AgZnPt2 in P4/mmm, ε_biax = -1% in the (001) plane
functional: GGA-PBE
remark: doubtful
density of electronic states g(E) within roughly 0.2 eV on either side of the Fermi level: 0.507 states/eV per atom
Fermi velocity averaged over the Fermi surface: 5.300 10⁵ m/s
ΔE vs. the undeformed cell: 2.086 meV per atom

palladium monoselenide (PdSe) in P6_3mc
functional: SevenNet-l3i5 (machine-learned potential)
remark: doubtful: it relaxed to a cell whose proportions differ from the given one's by over 8%
volume: 23.0 Å3/atom
experiment: PdSe (P42/mbc): volume 19.50 Å³/atom (153 K, diffraction)